Li3Pb (Fm-3m): theory against experiment

Volume
- calculated, PET-OMAD-S (machine-learned potential): 18.09 Å³/atom
- calculated, DFT (r2SCAN): 18.51 Å³/atom
- calculated, r2SCAN+rVV10: 18.26 Å³/atom
- calculated, PBE+D3: 17.74 Å³/atom
- calculated, SCAN: 18.37 Å³/atom
- calculated, PET-MAD-S 1.6 (machine-learned potential): 18.44 Å³/atom
- calculated, revTPSS: 18.63 Å³/atom
- calculated, PW91: 18.8 Å³/atom
- calculated, revPBE+D3(BJ): 16.63 Å³/atom
- calculated, DFT (PBEsol): 18.06 Å³/atom
- calculated, WC: 18.61 Å³/atom
- calculated, DFT (PBE): 18.79 Å³/atom
- calculated, MACE-MPA-0 (machine-learned potential): 19.19 Å³/atom
- calculated, r2SCAN+D3(BJ): 17.88 Å³/atom
- expt.: 18.69 Å³/atom (diffraction)

Lattice constant a
- calculated, DFT (r2SCAN): 6.645 Å
- calculated, DFT (PBEsol): 6.609 Å
- calculated, DFT (PBE): 6.692 Å
- expt.: 6.687 Å (β-Li3Bi type, X-ray diffraction)

Density
- calculated, r2SCAN+rVV10: 5.18 g/cm³
- calculated, DFT (r2SCAN): 5.12 g/cm³
- calculated, DFT (PBEsol): 5.234 g/cm³
- calculated, DFT (PBE): 5.04 g/cm³
- expt.: 5.06 g/cm³ (β-Li3Bi type, X-ray density, X-ray diffraction)